Simulation summary

Formula, Space group, System, Functional, Remark, Static dielectric constant ε0, measured
RbAgZrF6, "P312, trigonal", -, PBEsol, -, 7, -
BaSb2Al2O7, "R32, rhombohedral", -, r2SCAN, -, 8, -
Mg2SnO4 (magnesium orthostannate), "C2/m, monoclinic", -, PBEsol, -, 8, "Mg2SnO4 (alloy, Fd-3m): static permittivity = 7.6 (microwave cavity)"
RbClF6, "R-3m, rhombohedral", -, r2SCAN, doubtful: two programs disagree under PBEsol, 9, -
LaScTa2O8, "C2, monoclinic", -3% equibiaxial strain in (100), PBEsol, -, 28, -
MgCdZn2Te4, "I-4, tetragonal", -, PBEsol, -, 11, -
CuAlSTe, I212121, -, PBEsol, doubtful, 11, -
wurtzite magnesium telluride, -, [11-20] axis strained uniaxially by -3%, PBEsol, -, 8, "unstrained MgTe (β, wurtzite, P63mc): static permittivity = 6.1"
In3AlP4, "I-42m, tetragonal", -2.4% equibiaxial strain in (100), r2SCAN, -, 12, -
Na2HOCl, P21/m, -, r²SCAN+D4, -, 6, -
Sc2InAl2N5, "R3m, rhombohedral", -, r²SCAN+D3(BJ), -, 33, -
Cd2SnSiP4, "I-4, tetragonal", -1.2% equibiaxial strain in (110), r2SCAN, -, 13, -